With BEEF-vdW, we obtain for V$_{6}$MnCo [Pm$\bar{3}$] a V/N of 12.7 Å3/atom.

With SevenNet-0 (machine-learned potential), we obtain for In$_{4}$GaPSb$_{4}$ [Imm2] a V/N of 33.0 Å3/atom.

Calculations on CH$_{7}$P$_{7}$O$_{4}$ [Pc] with r²SCAN+D3(BJ)-ATM yield a V/N of 14.5 Å3/atom.

Calculations on ScAl$_{2}$N$_{3}$ [Amm2] with PET-OMAD-S (machine-learned potential) yield a V/N of 11.0 Å3/atom.

Calculations on Ti$_{2}$TaAl [P4/mmm] with DFT-r2SCAN yield a V/N of 16.9 Å3/atom.

With WC, we obtain for La3ZnN [P4/mmm] a V/N of 23.6 Å3/atom.

Calculations on Sr2ScO3F [P4/nmm] with WC yield a V/N of 14.9 Å3/atom.

Calculations on Cu$_{2}$In [I4/mmm] with AM05 yield a V/N of 14.4 Å3/atom.

With MACE-MPA-0 (machine-learned potential), we obtain for TiMoCo [P3m1] a V/N of 14.1 Å3/atom.

With r²SCAN+D4, we obtain for In$_{4}$SiS$_{3}$ [Cmmm] a V/N of 21.7 Å3/atom.

With PET-MAD-S 1.6+D3(BJ) (machine-learned potential), we obtain for C$_{4}$H$_{8}$N$_{3}$O$_{4}$As [P1] (under 2 GPa) a V/N of 8.7 Å3/atom.

Calculations on SnGe$_{3}$S$_{2}$TeSe [Cm] (under 1.5 GPa) with MACE-MPA-0 (machine-learned potential) yield a V/N of 23.6 Å3/atom.

With DFT-r2SCAN, we obtain for Pt$_{2}$FeCo [Imm2] a V/N of 13.7 Å3/atom.

With DFT-r2SCAN, we obtain for Sc4PAsBi2 [P2/m] (-1% biaxial strain in the (010) plane) a V/N of 22.9 Å3/atom.

Calculations on 4H hexagonal metallic silver (-3% strain applied along the [0001] axis) with DFT-PBEsol yield a V/N of 16.5 Å3/atom. Experiment gives unstrained Ag (P63/mmc) a volume of 18.04 Å³/atom (diffraction).

With SCAN, we obtain for CsRb$_{3}$Pd$_{2}$H$_{8}$ [P$\bar{4}$] (under 1 GPa) a V/N of 20.3 Å3/atom.